Computed values

compound & symmetry & system & theory & result & expt. \\
\hline
ZnAl4P4S & R3m & - & rev-vdW-DF2 & calculated smallest direct gap 2.181 eV & - \\
C$_{50}$H$_{60}$N$_4$S$_2$ & P$\bar{1}$, No. 2 & at 4 GPa & PBE0 & calculated smallest direct gap 1.773 eV & - \\
BiSeBr & P3m1, No. 156 & - & HSE06+D3 & calculated smallest direct gap 1.994 eV; median optical transition energy 4.887 eV & BiSeBr (Pnma): smallest direct gap = 1.54 eV (film, room-temperature photoluminescence peak) \\
Ag3Cd2AsO6 & C2/m & - & HSE06 hybrid DFT & calculated smallest direct gap 1.425 eV & - \\